According to B3LYP, H2NiO2 in P-3m1, trigonal has a computed band gap of 4.58 eV. In experiments on H2NiO2 (P-3m1), the band gap is 3.5 eV (powder, UV-Vis diffuse reflectance edge).
According to LAK, SnGeO2 in P4mm, tetragonal has a computed band gap of 1.03 eV.
At the PBEsol level, a 2D sheet of HfSe2 shows a computed band gap of 0.45 eV.
At the PW91 level, Au4MgGe in P-6m2 shows a computed band gap of 0.00 eV.
At the rSCAN level, NbZr2N3 in P-3m1, trigonal shows a computed band gap of 0.00 eV.
According to PBE, a sheet of GaTe (+1.6% biaxial strain in its plane) has a computed band gap of 1.27 eV.
According to SCAN, Nb5HfN6 in R32, rhombohedral has a computed band gap of 0.00 eV.
At the HSE06 level, BiAsSTe2 in R3m (on the lattice of BiSbSTe2) shows a computed band gap of 0.37 eV.
At the GFN1-xTB (tight binding) level, 4H-SiC (+1% biaxial strain in the (10-10) plane, other dimensions held) shows a computed band gap of 2.36 eV. When unstrained SiC (4H, P63mc) is measured, the band gap is 3.26 eV (300 K).
According to HSE06@PBE, hexagonal GeO2 (-1.2% biaxial strain in the (0001) plane) has a computed band gap of 5.08 eV. In the lab, unstrained GeO2 (hexagonal, quartz type, P3121) shows a band gap of 6.6 eV.
According to SCAN, InScY6N8 in C2/m, monoclinic (+4.5% uniaxial strain along [100], other dimensions held) has a computed band gap of 0.89 eV.
According to LDA, PbBr2 in P42/mnm, tetragonal has a computed band gap of 2.31 eV. Experiment gives PbBr2 (Pnma) an optical gap of 3.97 eV (8 K, polarized reflectance).
According to PBEsol, SnAg2Li in P42/mmc, tetragonal has a computed band gap of 0.00 eV.
At the PBEsol level, RuPt2NiGe4 in Pm (-4.5% uniaxial strain along [010]) shows a computed band gap of 0.00 eV.
At the rVV10 level, NbTiN2 in P4/mmm, tetragonal (+2% uniaxial strain along [100], other dimensions held) shows a computed band gap of 0.00 eV.
According to PBE0@PBE, a 2D sheet of ZrHf2Se6 has a computed band gap of 1.90 eV.
At the PBE level, GaLiO2 in P41212, tetragonal shows a computed band gap of 3.44 eV. Measurements on GaLiO2 (Pna21) find an optical gap of 5.6 eV (at an unstated temperature, on a sample made by ion exchange).
At the AM05 level, Sn2SSe in Pmm2 (+1.5% uniaxial strain along [001], other dimensions held) shows a computed band gap of 0.00 eV.
According to PBEsol, NbHfN2 in P-6m2, hexagonal (+2% uniaxial strain along [11-20]) has a computed band gap of 0.00 eV.
According to PBEsol, O3-NaVS2 in R-3m (on the lattice of NaCrS2) has a computed band gap of 0.00 eV.
According to HSEsol, Ba4Zr2SnPbO12 in I4/mmm has a computed band gap of 2.65 eV.
At the PBE0+D3(BJ) level, beta-Ge3N4 shows a computed band gap of 4.04 eV.
At the r2SCAN+rVV10 level, CoRuSi4 in R-3m, rhombohedral shows a computed band gap of 0.00 eV.
At the PBEsol level, Sn6S5Se in Amm2, orthorhombic shows a computed band gap of 0.00 eV.
At the HSE06@PBE level, GaS in R3m (on the lattice of GaSe) shows a computed band gap of 1.52 eV. Experiment gives GaS (3-layer polytype, R3m) a band gap of 2.53 eV (nanostructure, optical).
According to SCAN, In5BN6 in P3m1, trigonal (remark: doubtful: the gap is so narrow that the bands may be crossed or inverted) has a computed band gap of 0.04 eV.
According to PBE+D3(BJ), wurtzite AlN has a computed band gap of 4.13 eV. Measurements on it find a band gap of 6.2 eV (adamantine, 300 K).
According to TASK, SiGe in Pmna (-3% biaxial strain in the (001) plane) has a computed band gap of 0.58 eV. Experiment gives Si0.5Ge0.5 (alloy, amorphous) an optical gap of 1.45 eV (film, hydrogenated a-Si,Ge:H, about 50 at.% Ge, glow discharge, Tauc plot).
According to rSCAN, GeC4Si3 in P3m1, trigonal (at 10 GPa) has a computed band gap of 1.44 eV.
At the PBEsol+SOC level, hexagonal Ni2Si (at 10 GPa) shows a computed band gap of 0.00 eV. Measurements on Ni2Si (Pnma) at ambient pressure find a band gap of 0 eV (metallic, no gap).
At the PBE level, InYN2 in C2/m, monoclinic (-1% uniaxial strain along [100]) shows a computed band gap of 0.62 eV.
According to PBE0@PBE, Zr2SrBaO6 in P4/mmm, tetragonal (+2.4% biaxial strain in the (001) plane) has a computed band gap of 5.63 eV.